WS$_{2}$ (tungsten disulphide) in P6$_{3}$/mmc, hexagonal, ultrathin sheet, layer count 2; PBE+D3(BJ); electron affinity (EA) 3.9 eV [measured: WS2 (R3m): electron affinity 3.62 eV (film, 1 layer, inverse photoemission with UPS)]
ordered GaTe$_{0.5}$Se$_{0.5}$ in R3m, rhombohedral, $\mathrm{I_{Te}}$, biaxially strained by -1% in the ordered crystal's own (0001) plane, 1 out of 7; PET-MAD-S 1.6+D3(BJ) (machine-learned potential); substitution energy E$_{sub}$ 0.4 eV
B2 HfCo in Pm-3m; PBEsol (remark: not the ground state; doubtful); largest atomic spin magnetic moment 0.382 μB
ordered Cd$_{0.25}$Mg$_{0.75}$Se$_{0.25}$Te$_{0.5}$S$_{0.25}$ in Pmm2, orthorhombic; PET-MAD-S 1.6 (machine-learned potential); bulk modulus K 43 GPa
C4 Hf2 Mo1 Ti1 in C2/m, monoclinic, (010) face, 7.9 Å thick film; PBEsol; mean nearest-neighbour (NN) spacing 2.096 Å; slab thickness between the outermost nuclei 6.337 Å; minimum atomic pair distance r$_{min}$ 1.997 Å
C (carbon) in Fd$\bar{3}$m, cubic, neutral $\mathrm{V_{C}}$, 54-atom supercell, elemental reference states; LDA (remark: doubtful: it includes the strain energy of another functional's geometry); formation energy E$_{f}$ 6.4 eV [measured: C (graphite, P63/mmc): vacancy formation energy 7 eV (experimental estimate)]
Mo1 S2 Te2 V1 in P3m1, trigonal, neutral vanadium antisite on the Mo site, simulation box of 24 atoms; PBE+D3(BJ); average displacement of first-nearest-neighbor atoms away from the defect site -0.049 Å; maximum displacement of a host atom from its unrelaxed position 0.057 Å
tetragonal FeTe in P4/nmm, neutral Fe vacancy, 32-atom cell, Te-rich; MACE-MPA-0 (machine-learned potential) (remark: doubtful: it includes the strain energy of another functional's geometry); formation energy E$_{f}$ 0.3 eV